{"formula": "InGaSeS", "sg": "P3̄m1", "xc": "DFT-HSE06", "net magnetic moment μ [μ_B/atom]": 0.00}
{"formula": "H-phase Ti₂AlN", "case": "pH: 7", "xc": "a Pourbaix diagram (r2SCAN, with tabulated energies of ions and oxides)", "energy above the Pourbaix hull at pH = 7 and E = 1.23 V [eV atom⁻¹]": 5.63, "mole fraction of constituent elements other than O and H leached or evolved as gas at 1.23 V, pH 7 [%]": 25, "V(O-containing solid products)/V(parent) at pH 7, E = 1.23 V": 2.1}
{"formula": "BiSc₄Te₃", "sg": "P6₃/mmc", "xc": "DFT-r2SCAN", "rigidity modulus [GPa]": 38, "E-modulus [GPa]": 96}
{"formula": "V₆Si₅", "sg": "Ibam", "xc": "DFT-r2SCAN", "atomic volume [A^3/atom]": 12.9, "measured": "volume 13.22 Å³/atom (diffraction)"}
{"formula": "Sc3AsTe3", "sg": "Pm-3m", "xc": "r2SCAN+rVV10", "bulk modulus B [GPa]": 68}
{"formula": "Ta63MoN64", "sg": "I4/mmm", "xc": "DFT-r2SCAN", "remark": "the magnetic order is undecided", "net magnetic moment μ [μ_B/atom]": 0.02}
{"formula": "Dy2Te5O13", "sg": "P-1", "xc": "r2SCAN+rVV10", "bulk modulus B [GPa]": 48}
{"formula": "BiCd₂SbO₆", "sg": "R3", "xc": "r2SCANh", "calculated band gap [eV]": 3.26}
{"formula": "Ba₄H₆O", "sg": "P6₃mc", "xc": "DFT-r2SCAN", "enthalpy of formation [eV atom⁻¹]": -1.01}
{"formula": "cubic Pb₂MgTeO₆", "xc": "DFT-r2SCAN", "ε_∞ (r2SCAN)": 5.11}
{"formula": "Hf₂(CN₂)N₂", "sg": "P3̄m1", "xc": "r2SCAN+rVV10", "net magnetic moment μ [μ_B/atom]": 0.00}
{"formula": "Rh2UO6", "sg": "P42/mnm", "xc": "DFT-r2SCAN", "ε_∞ (r2SCAN)": 10.30}
{"formula": "Li2NbOF5", "sg": "Cm", "xc": "DFT-HSE06", "calculated band gap [eV]": 6.10}
{"formula": "InSe₂", "sg": "C2/m", "xc": "r2SCAN+rVV10", "calculated band gap [eV]": 0.49}
{"formula": "(112̄0)-oriented BiAsSe₃ surface", "sg": "R3m", "xc": "r2SCAN+D4", "E_surf [J m⁻²]": 0.40}
{"formula": "(011)-oriented Pt₅Ge surface", "sg": "C2/m", "xc": "DFT-r2SCAN", "WF [eV]": 5.29}
{"formula": "MgPd₆Sn", "sg": "P4/mmm", "xc": "DFT-r2SCAN", "enthalpy of formation [eV atom⁻¹]": -0.48}
{"formula": "NaV₄O₈", "sg": "Cm", "xc": "DFT-HSE06", "atomic volume [A^3/atom]": 11.1}
{"formula": "Li₄Ni₅Co₃O₁₆", "sg": "Cm", "xc": "r2SCAN+U", "remark": "the magnetic order is undecided", "net magnetic moment μ [μ_B/atom]": 0.04}
{"formula": "Fe₃Al₈", "sg": "C2/c", "xc": "DFT-r2SCAN", "rigidity modulus [GPa]": 93, "E-modulus [GPa]": 220}
{"formula": "(210)-oriented Ti₂MoIr surface", "sg": "Fm3̄m", "xc": "r2SCAN+rVV10", "WF [eV]": 4.09}
{"formula": "SrGa₂As₂", "sg": "P2/m", "xc": "r2SCAN+rVV10", "calculated band gap [eV]": 0.61}
{"formula": "Co4Ni5", "sg": "I4/mmm", "case": "(301) surface", "xc": "RPBE", "RPBE ΔE_ads(*H) [eV]": -0.39, "RPBE adsorption energy of OH [eV]": -0.07, "H adsorption energy minus OH adsorption energy (RPBE) [eV]": -0.32}
{"formula": "Eu3InO", "sg": "Pm-3m", "case": "(100) surface", "xc": "DFT-r2SCAN", "r2SCAN molecular adsorption energy of NH₃ [eV]": -0.54}
{"formula": "Ce₂Ag₅CdTe₆", "sg": "P1", "xc": "r2SCAN+rVV10", "enthalpy of formation [eV atom⁻¹]": -0.63}
{"formula": "(210)-oriented PbSi₇ surface", "sg": "P4̄3m", "xc": "DFT-r2SCAN", "E_surf [J m⁻²]": 1.12}
{"formula": "SiS", "sg": "Pnma", "case": "no spin", "xc": "r2SCAN+rVV10", "enthalpy of formation [eV atom⁻¹]": -0.12}
{"formula": "Fe2Ni", "sg": "Cmcm", "case": "(010) surface", "xc": "DFT-r2SCAN", "E_surf [J m⁻²]": 2.35}
{"formula": "Li₄Hf₃S₈", "sg": "R3̄m", "xc": "r2SCAN+rVV10", "bulk modulus B [GPa]": 58}
{"formula": "Ca₂MgPt₃", "sg": "R3̄m", "xc": "DFT-r2SCAN", "minimum site-exchange energy of two unlike atoms [eV]": 1.02}
{"formula": "(111̄)-oriented Pb₁₆Zn₄Ti₃SnNb₈O₄₈ surface", "sg": "Cm", "xc": "DFT-r2SCAN", "remark": "perhaps lowered by a distortion", "E_surf [J m⁻²]": 1.35}
{"formula": "Hf₃Si₂", "sg": "P4/mbm", "case": "dilute In dopant", "xc": "DFT-r2SCAN", "heat of solution of indium on the silicon sublattice [eV]": 0.93, "ΔH_sol(In on Si site) at saturation [eV]": 1.08, "volume change per In atom substituting for Si [Å³]": 10.2, "solute–vacancy binding energy of In substituting for Si [eV]": 0.32}